Task: estimate the TPSS result for cesium osmium fluoride (CsOsF₆) in R3̄m (+0.5% uniaxial strain parallel to [11̄00]).
Answer: net moment 0.38 μB/atom

Task: estimate the mTASK result for CeAg3Sb2 in P-3m1.
Answer: net moment 0.17 μB/atom

Task: estimate the vdW-DF result for VSb₃S₈ in R3̄m (in the unit cell of VSb₃Se₈).
Answer: net moment 0.13 μB/atom

Q: What does GGA-PBEsol give for the Co-Pt-Cu-Al compound CoPt₂Cu₂Al in Fmm2 (pressurized to 6 GPa)?
A: The net moment is 0.18 μB/atom.

Q: What does WC give for MnPtPd2 in P4/mmm?
A: The net moment is 1.03 μB/atom.

Q: What does AM05 give for iron telluride (FeTe) in P6₃/mmc?
A: The net moment is 0.70 μB/atom.

Q: What does r²SCAN give for Ir2Co3PtAl2 in Pmmm?
A: The net moment is 0.82 μB/atom.

Task: estimate the OFR2 result for vanadium tin platinum sulfide (VSn₂PtS₈) in P2/m.
Answer: net moment 0.09 μB/atom

Q: What does rVV10 give for ReNbS₃Se in P3m1?
A: The net moment is 0.12 μB/atom.

Q: What does GGA-PBEsol give for zinc iron germanide (Zn₂Fe₃Ge) in R3̄m (magnetic configuration: parallel)?
A: The net moment is 0.96 μB/atom.

Q: What does r²SCAN+rVV10 give for SrCaLa2CoTe2O12 in R3?
A: The net moment is 0.16 μB/atom.

Q: What does HISS give for the Pt-Co-Al compound PtCo₃Al in Imm2 (in the unit cell of PtCu₃Al)?
A: The net moment is 1.21 μB/atom.

Task: estimate the r²SCAN result for the Hf-V-Co compound Hf₃VCo₄ in P4/mmm (ε_biax = -1% in the (001) plane).
Answer: net moment 0.63 μB/atom

Task: estimate the optB86b-vdW result for vanadium oxide (VO₂) in Fm3̄m.
Answer: net moment 0.33 μB/atom

Task: estimate the GGA-PBEsol result for hexagonal InNi₃ (ε_biax = +3% in the (0001) plane).
Answer: net moment 0.11 μB/atom

Q: What does r²SCAN give for lead ruthenium oxide (PbRuO₃) in Pnma (pressurized to 6 GPa)?
A: The net moment is 0.39 μB/atom.

Q: What does HSE give for lithium scandium osmium oxide (LiSc₂OsO₆) in P2₁/c (ε_biax = +1.5% in the (001) plane)?
A: The net moment is 0.30 μB/atom.

Q: What does GGA-PBEsol give for the Mg-Mn-Ru-Ga compound MgMnRu₄Ga₂ in P4/mmm (pressurized to 7.5 GPa)?
A: The net moment is 0.25 μB/atom.

Q: What does r²SCAN give for FeCo4Pd in P6/mmm?
A: The net moment is 1.80 μB/atom.

Task: estimate the r²SCAN result for V8CrFe3 in C2/m (remark: doubtful).
Answer: net moment 0.13 μB/atom

Task: estimate the r²SCAN result for inverse Heusler CoFe₂Ge (+2% uniaxial strain parallel to [001]).
Answer: net moment 1.46 μB/atom
Measurements on unstrained CoFe2Ge (F-43m) find a saturation moment per atom of 1.35 μB (polycrystal, 5 K, SQUID magnetometry at 5 T).

Task: estimate the LDA result for Ti3CrC4 in R-3m.
Answer: net moment 0.00 μB/atom

Q: What does AM05 give for Co3Pt in I4/mmm?
A: The net moment is 1.41 μB/atom.

Q: What does MN15-L give for Ge8H24N6NiO4 in P-1?
A: The net moment is 0.05 μB/atom.